Simulation summary

When ε-Ag2V4O11 (space group C2/m) is calculated with hybrid DFT (HSE06), the theoretical band gap is 1.81 eV. In experiments on Ag2V4O11 (C2/m), the band gap is 2.0 eV (nanostructure, diffuse reflectance).

When K2Ba2Pt (space group R-3m) is calculated with DFT (r2SCAN), the net magnetic moment μ is 0.00 μB/atom.

We ran DFT (r2SCAN) on Li5YS4 (space group P2/m) and found that its bulk elastic modulus is 49 GPa.

When trigonal Li2ZrF6 is calculated with hybrid DFT (HSE06), the theoretical band gap is 9.05 eV.